Simulation summary

crystal, space group, case, theory, remark, mean atomic volume [Å^3/atom], measured
Yb4Sb2O, "I4/mmm, no. 139", -, DFT (r2SCAN), -, 24.3, -
Zr2I5Br, Amm2, -, r²SCAN+D3(BJ)-ATM, -, 38.1, -
Y2C3N6, "C2/m, no. 12", "biaxial ε_∥ = -1.2%, (001) plane", PET-OMat-S (machine-learned potential), -, 12.7, -
FeCeSi, "P4/nmm, no. 129", "biaxial ε_∥ = +0.75%, (001) plane", PET-OMat-S (machine-learned potential), -, 18.2, -
NiPd2CoFe4, "I4/mmm, no. 139", "biaxial ε_∥ = +2.4%, (001) plane", DFT (LDA), -, 11.8, -
Mo3Cr3Si2, "R-3, no. 148", -, DFT (PBEsol), -, 12.8, -
Ta2NiO6, "Cmmm, no. 65", -, SevenNet-0 (machine-learned potential), not the ground state, 11.7, Ta2NiO6 (P42/mnm): volume 11.33 Å³/atom (diffraction)
ZnPd2RuSc4, "R-3m, no. 166", -, r²SCAN+rVV10, -, 17.4, -
NiCr3Ta2, "R-3m, no. 166", -, DFT (PBEsol), -, 13.1, -
CuZr2AsP, "P3m1, no. 156", under an applied pressure of 10 GPa, r²SCAN+SOC, -, 16.2, -
Ni4PdIrGe4Si2, "I4mm, no. 107", "biaxial ε_∥ = +0.8%, (100) plane", DFT (r2SCAN), -, 13.9, -
Nb7C2N5, "Immm, no. 71", "ordering with Immm symmetry, 48% of pairs unlike", MACE-MPA-0 (machine-learned potential), -, 11.2, -
Nb2Co3Cu, R-3m, -, PET-OMat-S (machine-learned potential), -, 13.0, -
ZnS, "P6_3mc, no. 186", under an applied pressure of 5 GPa, DFT (r2SCAN), -, 18.5, "ZnS (10-layer polytype, P63mc) at ambient pressure: volume 19.76 Å³/atom (diffraction)"
RuPt4Zn, P4/mmm, -, SOGGA11, -, 14.7, -
Al5Mn2Cr, "I4/mmm, no. 139", -, DFT (PBEsol), -, 13.5, -
ReF6, "R-3, no. 148", -, HSE06+D3(BJ), -, 15.3, -
Al6CoGe2, "P-6, no. 174", -, MACE-MPA-0 (machine-learned potential), -, 16.5, -
RhCoCuF6, "P312, no. 149", FM configuration, DFT (r2SCAN), -, 12.0, -
gamma-GaSe, R3m, +2.4% uniaxial strain along [1-100], PET-OMat-S+D3(BJ) (machine-learned potential), -, 24.8, unstrained GaSe (P63/mmc): volume 24.13 Å³/atom (diffraction)
Cd3BeMg2Te6, "P3m1, no. 156", -, PET-MAD-S 1.6 (machine-learned potential), -, 32.6, -
Lu2TeS, "R-3m, no. 166", -, PET-OMat-S (machine-learned potential), -, 23.4, -
InCo2Nb2, "P4/mbm, no. 127", +1.5% uniaxial strain parallel to [100], DFT (PBEsol), -, 14.9, -
LuKO2, "P6_3/mmc, no. 194", under an applied pressure of 20 GPa, hybrid DFT (HSE06), -, 13.3, -
Ga2Pt4TaSc, "P-6m2, no. 187", under an applied pressure of 9 GPa, DFT (r2SCAN), -, 15.9, -
Zr4GaB, P4/mcc, at 5 GPa, DFT (PBEsol), -, 17.2, -
L10 PtNi, -, "biaxial ε_∥ = -1.2%, (100) plane", DFT (r2SCAN), -, 13.0, -
TiAl2BaO6, "R-3, no. 148", "ordering with R-3 symmetry, 67% of pairs unlike", hybrid DFT (HSE06), -, 13.4, -
AlPd4La, "Cmmm, no. 65", -, DFT (r2SCAN), -, 18.2, -
Au2PtMn, "P4/mmm, no. 123", -, DFT (PBEsol), not the ground state, 15.8, -
V3PdCu, I4mm, +1.5% biaxial strain in the (001) plane, PET-OMat-S (machine-learned potential), -, 13.7, -
C2H5N11O2, "P-1, no. 2", under an applied pressure of 1.5 GPa, PET-OMat-S+D3(BJ) (machine-learned potential), doubtful: it relaxed to a cell whose proportions differ from the given one's by over 8%, 9.7, "C2H5N11O2 (P-1) at ambient pressure: volume 10.44 Å³/atom (153 K, diffraction)"